Simulation summary

compound, space group, case, theory, computed band gap [eV], experimental value
Na2TaNbO6, "R-3, #148", -, HSE06@PBE, 4.1, -
MgZnSe2, "P3m1, #156", -1.6% equibiaxial strain in (0001), r2SCAN meta-GGA, 2.3, -
hafnium zirconate (HfZrO4), "I41/a, #88", -, HSE06@PBE, 6.3, -
hematite (diiron trioxide), -, antiferromagnetic order between adjacent (10-10) planes, DFT-LDA, 0.0, "Fe2O3 (hematite, R-3c): band gap = 2.2 eV (direct)"
wolframite-type MgWO4, P2/c, -1% biaxial strain in the (010) plane, HSE06@PBE, 5.2, "unstrained MgWO4 (wolframite, P2/c): band gap = 4.06 eV (direct, optical absorption)"
AlBP2, "P3m1, #156", +1% equibiaxial strain in (0001), SCAN, 0.9, -
MgZn2O3, "Imm2, #44", P = 5 GPa, vdW-DF-cx, 1.7, "MgZn2O3 (alloy, P63mc): band gap = 3.99 eV (film, optical transmission)"
NbMo3S8, "P-6m2, #187", +1.5% uniaxial strain parallel to [0001], PBE+D2, 0.0, -
brookite titanium(IV) oxide, "Pbca, #61", -0.8% equibiaxial strain in (010), DFT (PBEsol), 2.3, "unstrained TiO2 (brookite, Pbca): band gap = 3.1 eV"
YSeH, "P-6m2, #187", -, GW (G0W0@PBE), 2.4, -
Ge2SSe, "Pmn21, #31", -1.2% equibiaxial strain in (010), GW (G0W0@PBE), 0.8, "unstrained Ge2SSe (alloy, Pnma): band gap = 1.38 eV (polarised absorption and photoreflectance)"
GeSi5N8, "Pm, #6", +1.5% uniaxial strain parallel to [010], PBE0@PBE, 5.9, -